Crystal	Space group	System	Method	Remark	Result	experimental value
CdAt2	R-3m	-	AM05	-	electron effective mass 0.13 m0	-
Ga2S5	C2/m	-	MGGAC	-	hole effective mass (harmonic mean over directions) 0.555 m0	-
Ga2SSe2	Cm	-	PBEsol	doubtful	total (electronic + ionic) dielectric constant 11.4	-
In3Ga2P2As3	R3m	-	r2SCAN	without LO-TO splitting	highest Γ-point phonon frequency 357 1/cm	-
Fr2MoOI5	I4mm	-1.5% [110] uniaxial strain	r²SCANh	not the ground state	atomic volume 44.0 Å3/atom	-
MnRh2Al3	P4/mmm	+2% biaxial strain parallel to (110)	MS1	-	magnetic moment 0.32 μB/atom	-
ScAgCuMg	F-43m	-	PBEsol	-	wavenumber of the lowest-lying optical phonon at the Brillouin zone centre (negative if imaginary) 90.34 1/cm	-
Na3H2At	I4/mmm	+1% biaxial strain parallel to (001)	HISS+SOC	-	calculated energy gap 4.00 eV	-
CaMgAsCl	R-3m	at 3 GPa	HSE06+D3	-	calculated energy gap 2.65 eV	-
InGa2TeSe2	P3m1	+2.4% biaxial strain in the (0001) plane	r²SCAN+D3(BJ)	-	strain along the (0001) plane normal -1.761 %	-
GeSn2S2Se4	P3m1	-	rVV10	without LO-TO splitting	highest Γ-point phonon frequency 309 1/cm	-
CrLi8	I4/mmm	-	PBEsol+SOC	-	magnetic moment 0.55 μB/atom	-
Mg2SeTe	I-42d	-	HLE16	-	calculated direct gap E_g,dir 3.429 eV	-
Ti8Fe2ZnCd	I4/mmm	-	vdW-DF-cx	-	N(E) within ~0.4 eV of E_F 0.833 states/eV per atom	-
CdZn2Se2Te	Cmc21	-	r2SCAN	without LO-TO splitting	highest Γ-point phonon frequency 211 1/cm	-
RbCdP	P63/mmc	-	r2SCAN	-	electron effective mass 0.08 m0	-
Cs2LiRhCl6	P-3m1	-	PBEsol	-	formation enthalpy -1.56 eV atom⁻¹	-
Hf2ZnN	R-3m	-	PBEsol	-	N(E) within ~0.2 eV of E_F 0.417 states/eV per atom; Fermi-surface average of v_F 4.471 10⁵ m/s; G_Hill 89.68 GPa; aggregate Young's modulus Y (VRH) 225.2 GPa; stiffness matrix element C11 305.1 GPa; stiffness matrix element C12 65.26 GPa	-
hexagonal gallium(II) sulfide	-	initial space group P63/mmc	rev-vdW-DF2	-	calculated energy gap 1.38 eV	band gap = 2.59 eV (beta polytype, hexagonal, 77 K)
Sn2C	I-4m2	-	HISS	-	N(E) within ~0.2 eV of E_F 0.250 states/eV per atom	-
In2Ga2SSe3	Pm	-3% biaxial strain parallel to (001)	HSE06+D3(BJ)	without LO-TO splitting	highest Γ-point phonon frequency 332 1/cm	-
La2HfZrN2O4	C2	-	r²SCAN+D3(BJ)	-	wavenumber of the lowest-lying optical phonon at the Brillouin zone centre (negative if imaginary) 90.51 1/cm; orientationally averaged electronic relative permittivity ε_r,∞ 5.914; orientationally averaged refractive index in the long-wavelength limit 2.432	-
Au3Pd2In	P-6m2	-	PBEsol	-	density ρ 15.17 g/cc; average nearest-neighbour interatomic distance 2.784 Å; lattice parameter a 2.940 Å; c 13.43 Å; mean distance between the palladium site and the 12 closest atoms 2.857 Å	-
KSr2O6I	R-3	-	PBEsol	-	stiffness matrix element C13 25.33 GPa; stiffness matrix element C33 106.1 GPa; stiffness matrix element C44 21.91 GPa; polycrystalline Poisson's ratio ν (Hill average) 0.318; polycrystalline longitudinal sound velocity 4.434 km/s; transverse acoustic velocity v_T in polycrystalline form 2.289 km/s	-
Ta2WNi	P4/mmm	-	MACE-MPA-0 (machine-learned potential)	-	atomic volume 15.8 Å3/atom	-
Ca2PdH4	I4/mmm	-	PBEsol	-	wavenumber of the lowest-lying optical phonon at the Brillouin zone centre (negative if imaginary) 125.2 1/cm	-
MgIn2SnAs4	I-42m	-	LDA	-	atomic volume 27.2 Å3/atom	-
In2Al4P3As3	P3m1	-	OFR2	doubtful: it includes the strain energy of another functional's geometry	formation enthalpy -0.48 eV atom⁻¹	-
Mn3Co4Pb	I4/mmm	-	PET-OMat-S (machine-learned potential)	-	G_Hill 78.61 GPa; aggregate Young's modulus Y (VRH) 204.1 GPa; stiffness matrix element C11 284.1 GPa; stiffness matrix element C12 80.77 GPa; stiffness matrix element C13 135.0 GPa; stiffness matrix element C33 246.4 GPa	-
Zr4SiSn	I422	-	r2SCAN	-	density ρ 6.683 g/cc; average nearest-neighbour interatomic distance 2.863 Å; lattice parameter a 6.806 Å; c 5.490 Å; mean distance between the silicon site and the 10 closest atoms 2.887 Å	-
MgGeAs2	I-42d	-	PET-OMAD-S (machine-learned potential)	-	atomic volume 24.6 Å3/atom	-
Co2AlSi	P4/mmm	-	PBEsol+SOC	-	magnetic moment 0.28 μB/atom	-